How well do first-principles methods describe C14H14Cl2N2O4Pt (C2/c)?

Volume
- calculated, PET-OMat-S+D3(BJ) (machine-learned potential): 10.79 Å³/atom
- calculated, r2SCAN+D3(BJ): 10.65 Å³/atom
- calculated, HSE06+D3: 10.91 Å³/atom
- calculated, rVV10: 10.66 Å³/atom
- calculated, r2SCAN+rVV10: 10.55 Å³/atom
- measured: 10.99 Å³/atom (150 K, diffraction)